DFT results

| crystal | symmetry | case | observed | functional | remark | result |
|---|---|---|---|---|---|---|
| In2GaAlTe4 | C2 | - | - | DFT (r2SCAN) | - | me* 0.33 m_e |
| BaCu2As2 | P4/nmm | - | - | DFT (r2SCAN) | without LO-TO splitting | highest phonon wavenumber at q = 0 (without LO–TO splitting) 188 cm^-1 |
| SiC | I212121 | -1% (001) biaxial strain | unstrained SiC (R3m): volume 10.36 Å³/atom (diffraction) | DFT (PBEsol) | - | average volume per atom 11 Å³/atom |
| CsRbAu2Br2F4 | Cm | - | - | DFT (PBEsol) | doubtful | theoretical smallest direct gap 1.049 eV |
| Mg4NbS3O2 | Cm | - | - | DFT (r2SCAN) | - | D_calc 3.625 g/cm³; average nearest-neighbour interatomic distance 2.193 Å; unit-cell edge length a 10.58 Å; lattice parameter b 4.846 Å; unit cell dimension c 7.666 Å; conventional unit-cell parameter β 132.1 ° |
| MgMoN2 | P63/mmc | +2.4% biaxial strain in the (11-20) plane | - | DFT (r2SCAN) | without LO-TO splitting | highest phonon wavenumber at q = 0 (without LO–TO splitting) 759 cm^-1 |
| MgYAu2Cd2 | P-3m1 | +0.5% biaxial strain in the (0001) plane | - | DFT (r2SCAN) | - | density of states within about 0.2 eV of the Fermi energy 0.447 states/eV per atom; strain energy per atom 0.609 meV atom⁻¹; avg. in-plane stress (+ = tension) 0.979 GPa |
| sphalerite (ZnS) | - | - | static permittivity 8.3 (sphalerite, mineral) | DFT (r2SCAN) | - | static k value 9 |